First-principles data

r2SCAN+D3(BJ)-ATM predicts that SrCl$_{4}$ (space group P$\bar{1}$) has a static dielectric constant ε$_{0}$ of 9.0.
r²SCAN predicts that KNa2H3 (space group Immm) has a density ρ of 1.417 g/cm^3, an average nearest-neighbor distance ⟨d$_{NN}$⟩ of 2.383 angstrom, a lattice constant a of 3.688 angstrom, a b lattice parameter of 4.700 angstrom, a unit-cell parameter c of 11.91 angstrom and a mean distance d$_{avg}$ of the 8 nearest atoms from the K site of 2.977 angstrom.
GGA-PBEsol predicts that ordered PbS$_{0.8}$Se$_{0.2}$ (space group R$\bar{3}$m) has a bulk modulus B$_{0}$ of 59 GPa.
GGA-PBEsol gives ordered AlP$_{0.4}$As$_{0.4}$Sb$_{0.2}$ (space group I$\bar{4}$m2) a formation energy per atom of -0.40 eV per atom.
r²SCAN gives GeSi$_{5}$ (space group I$\bar{4}$m2) (remark: doubtful) a c-axis lattice thermal conductivity at 300 K of 57.06 W/mK.
r²SCAN gives InGa3P2Sb2 (space group P-4m2) a formation energy per atom of -0.29 eV per atom.
r2SCANh gives ordered Mg$_{0.5}$Hg$_{0.5}$Se$_{0.75}$Te$_{0.25}$ (space group R3m) a calculated minimum vertical band gap of 0.879 eV.
optB88-vdW gives 1T-HfS2 (space group P-3m1) (at 4 GPa) an average volume per atom of 20.5 Å3/atom.
r2SCAN0 gives W4Se5Te3 (space group P3m1) (+3% uniaxial strain along [1-100]) a calculated band gap of 1.46 eV.
PET-OMat-S (machine-learned potential) gives LaAu$_{3}$Ge (space group Cm) a VRH shear modulus G of 16.51 GPa, a Young's modulus (Voigt–Reuss–Hill average) of 46.55 GPa, a Poisson's ratio (Hill) of 0.410, a longitudinal wave speed c$_{L}$ in a polycrystal of 2.984 km/s, an aggregate shear-wave velocity V$_{S}$ of 1.166 km/s and a Debye temperature (elastic) of 140.5 K.
LDA gives SrGa$_{2}$Ge$_{2}$ (space group P$\bar{3}$m1) a formation energy per atom of -0.37 eV per atom.
PET-OMat-S (machine-learned potential) gives NaTlBa$_{2}$Br$_{6}$ (space group R3) a bulk modulus B$_{0}$ of 15 GPa.
SevenNet-0 (machine-learned potential) gives ZrRuFeGe (space group F-43m) a formation energy per atom of -0.42 eV per atom.
In experiments on BaNbO3 (Pm-3m), a = 4.085 Å (perovskite, first of two samples, powder diffraction). r²SCAN gives cubic BaNbO$_{3}$ a density ρ of 6.707 g/cm^3, an average nearest-neighbor distance ⟨d$_{NN}$⟩ of 2.219 angstrom, a lattice constant a of 4.099 angstrom and a mean distance d$_{avg}$ of the 12 nearest atoms from the Ba site of 2.899 angstrom.
GGA-PBEsol predicts that CaMgSe$_{2}$ (space group R$\bar{3}$m) has a hole effective mass (harmonic mean over directions) of 0.385 m₀, a VRH shear modulus G of 36.07 GPa, a Young's modulus (Voigt–Reuss–Hill average) of 89.66 GPa, an elastic stiffness constant C$_{11}$ of 103.9 GPa and an elastic stiffness constant C$_{12}$ of 34.02 GPa.
When GeBi2Te4 (R-3m) is measured, the volume is 29.61 Å³/atom (diffraction). optPBE-vdW gives GeBi$_{2}$Te$_{4}$ (space group R$\bar{3}$m) an average volume per atom of 34.1 Å3/atom.